| Crystal | Space group | Case | Method | Remark | Maximum zone-center phonon frequency (no LO-TO splitting) [cm^-1] | measured |
|---|---|---|---|---|---|---|
| NaAg₃HfSe₄ | No. 215 | - | r²SCAN | without LO-TO splitting | 237 | - |
| Be₂Al₂Si₂P₅N | No. 1 | -1.2% uniaxial strain parallel to [100] | GGA-PBEsol | without LO-TO splitting | 690 | - |
| MgZrIrAl | No. 216 | lattice parameters set to MgZrIrIn values | LDA | without LO-TO splitting | 306 | - |
| Ba₂ScO₃Cl | No. 129 | - | r2SCAN+D3(BJ)-ATM | without LO-TO splitting | 625 | - |
| YRuRhAs₂ | No. 119 | - | HSE | without LO-TO splitting | 301 | - |
| KLiZnTe₂ | No. 156 | - | r²SCAN | without LO-TO splitting | 335 | - |
| SrCaLa₂Pt | No. 123 | - | GGA-PBEsol | without LO-TO splitting | 204 | - |
| Cd₂Zn₂S₃Se | No. 6 | - | r²SCAN | without LO-TO splitting | 311 | - |
| Sr2MgP2 | Cmc21 | - | GGA-PBEsol | without LO-TO splitting | 327 | - |
| ZrSiC2 | P3m1 | at 2.5 GPa | SOGGA11 | without LO-TO splitting | 791 | - |
| Nb2Pd | Fmmm | +1% biaxial strain in the (100) plane | HSE | doubtful: differences from other cells or methods may come from unequal k-meshes, smearings or other settings; without LO-TO splitting | 232 | - |
| NbAu | No. 67 | - | PET-OMAD-S (machine-learned potential) | without LO-TO splitting | 227 | - |
| In₃Al₂N₅ | No. 160 | - | r²SCAN | without LO-TO splitting | 788 | - |
| GaGeTe | C2/m | +2.25% uniaxial strain along [100] | BEEF-vdW | doubtful: differences from other cells or methods may come from unequal k-meshes, smearings or other settings; without LO-TO splitting | 272 | unstrained GaGeTe (alpha, trigonal layered, R-3m): highest zone-centre phonon 296 cm⁻¹ (300 K, Raman scattering) |
| Ta₂CrTiMn₂ | No. 12 | lattice parameters set to Ta₂CrMn₂Co values | GGA-PBEsol | without LO-TO splitting | 467 | - |
| Na₂ZnSnSTe₃ | No. 8 | - | r²SCAN | without LO-TO splitting | 302 | - |